Simulation summary

We ran CHGNet 0.3.0 (machine-learned potential) on bcc Ta and found that its VRH shear modulus G is 26.91 GPa, its Young's modulus (Voigt–Reuss–Hill average) is 77.18 GPa, its elastic constant C11 is 225.4 GPa, its elastic constant C12 is 179.6 GPa, its elastic constant C44 is 29.95 GPa and its VRH Poisson's ratio is 0.434. Measurements on Ta (Im-3m) find a shear modulus of 69.2 GPa (bcc), a Young's modulus of 180 GPa (bcc), a C11 of 261 GPa (cubic, single crystal, 298 K, adiabatic), a C12 of 158 GPa (bcc, single crystal), a C44 of 82.5 GPa (at 25 °C, by ultrasonic pulse superposition, on a single crystal) and a Poisson's ratio of 0.342 (bcc). We ran GFN1-xTB (tight binding) on BN [P-6m2, #187] and found that its elastic constant C44 is 0.40 GPa. When ScGaAl2N4 [P-42m, #111] (at 5 GPa) is calculated with hybrid DFT (HSE06), the theoretical band-gap energy is 4.40 eV. We ran DFT (PBEsol) on Pb2FeNbO6 [P4/mmm, #123] (+1.6% uniaxial strain along [001]) and found that its length of lattice vector a is 3.941 Å, its unit cell dimension c is 8.047 Å, its crystal density is 8.760 g/cm³, its nearest-neighbor distance averaged over all atoms is 2.106 Å, its shortest bond length from O to its first coordination sphere is 1.970 Å and its first-shell O bond distance (max.) is 2.042 Å. When unstrained PbNb0.5Fe0.5O3 (alloy, rhombohedral perovskite, R3m) is measured, the density is 8.47 g/cm³ (ceramic, 298 K, X-ray density, X-ray diffraction). When Sc2AuZnGe2 [Pmm2, #25] is calculated with DFT (PBEsol), the volume is 17.3 Å³ per atom. When Sn2Si2CGe3 [Amm2, #38] is calculated with PET-OMat-S (machine-learned potential), the VRH shear modulus G is 27.60 GPa and the Young's modulus (Voigt–Reuss–Hill average) is 72.28 GPa. We ran DFT (PBEsol) on TiMoAl4 [Amm2] and found that its volume is 15.2 Å³ per atom. When Fe2CoGa [P4/mmm, #123] is calculated with PET-OMat-S (machine-learned potential) (remark: without LO-TO splitting), the maximum zone-center phonon frequency (no LO-TO splitting) is 271 1/cm. We ran DFT (PBEsol) on Cu2O [Pn-3m] (-1.2% biaxial strain in the (001) plane) and found that its energy relative to the unstrained structure is 0.636 meV/atom. When ZrIr [Pm-3m] is calculated with DFT (PBEsol) (remark: doubtful: the cell is unstable against strain in DFT), the elastic constant C11 is 170.7 GPa, the elastic constant C12 is 224.4 GPa and the elastic constant C44 is 62.37 GPa. When YSc2InN4 [I-4m2, #119] is calculated with DFT (PBE), the length of lattice vector a is 4.679 Å, the unit cell dimension c is 9.338 Å, the crystal density is 5.681 g/cm³, the nearest-neighbor distance averaged over all atoms is 2.264 Å, the shortest bond length from Y to its first coordination sphere is 2.342 Å and the first-shell Y bond distance (max.) is 2.415 Å. We ran DFT-LDA on Zn2SO4 [P2/c] (+1.5% biaxial strain in the (001) plane) and found that its volume is 13.5 Å³ per atom. When TaNbN2 [Pmmn] (at 2.5 GPa) is calculated with DFT (PBE), the near-Fermi-level density of states (DOS, window half-width ≈ 0.2 eV) is 0.424 states/eV per atom. We ran LDA (VWN) on ReFePtNi [Pmmm, #47] (on the lattice of MnFePtNi) and found that its net magnetization is 0.46 μ_B/atom. We ran DFT (PBE) on MoPtS4 [P-6m2, #187] (remark: doubtful: it includes the strain energy of another functional's geometry) and found that its formation energy per atom is -0.34 eV per atom. We ran DFT-LDA on In4GaAlN6 [Cm] (-3.6% uniaxial strain along [100]) and found that its theoretical lowest direct bandgap is 0.537 eV.